Calculations on Gd3Ga2 (P4/mbm) with DFT-r2SCAN yield a ΔEf of -0.56 eV atom⁻¹.

With DFT-r2SCAN, we obtain for YPt2Pb (P63/mmc) a ΔEf of -0.86 eV atom⁻¹.

Calculations on Mg2AlTaO6 (R3) with DFT-PBE yield a ΔEf of -2.84 eV atom⁻¹.

With r²SCAN+U, we obtain for CrTi3O6 (P1) a ΔEf of -2.94 eV atom⁻¹.

Calculations on bismuth nickel oxide (R3) with DFT-r2SCAN yield a ΔEf of -1.15 eV atom⁻¹.

With DFT-r2SCAN, we obtain for chromium(III) nitride (P-3m1) a ΔEf of -0.54 eV atom⁻¹. Experimentally, CrN (rock salt (B1), Fm-3m) has a formation enthalpy of -28.2 kcal/mol, or -0.611 eV/atom (298 K).

Calculations on K3Pb2F11 (I4/mmm) with DFT-r2SCAN yield a ΔEf of -2.50 eV atom⁻¹.

With DFT-r2SCAN, we obtain for Pd2Ga (Pnma) a ΔEf of -0.65 eV atom⁻¹. Experimentally, it has a formation enthalpy of -193.2 kJ/mol, or -0.6675 eV/atom (powder, direct synthesis calorimetry).

With DFT-PBE, we obtain for dirubidium chromium tetrachloride (Cmce) a ΔEf of -1.60 eV atom⁻¹.

Calculations on Ti3V3Ge2B (P-62m) with DFT-r2SCAN yield a ΔEf of -0.62 eV atom⁻¹.

Calculations on RaBa2Br6 (Immm) with r²SCAN+rVV10 yield a ΔEf of -2.52 eV atom⁻¹.

With DFT-r2SCAN, we obtain for Fe4CoRhIr2 (R-3m) a ΔEf of -0.19 eV atom⁻¹.

Calculations on LiCl·H2O (Cmcm) with r²SCAN+rVV10 yield a ΔEf of -1.51 eV atom⁻¹. In experiments on it, the formation enthalpy is -712.5 kJ/mol for LiH2ClO (powder, 298.15 K, National Bureau of Standards evaluation of thermochemical measurements).

With r²SCAN+rVV10, we obtain for Na3Mn8As3Te5 (Pmm2) a ΔEf of -0.60 eV atom⁻¹.

Calculations on CuNiGa4S8 (P1) with DFT-r2SCAN yield a ΔEf of -0.67 eV atom⁻¹.

With DFT-r2SCAN, we obtain for Ru2O5 (C2/c) a ΔEf of -1.03 eV atom⁻¹.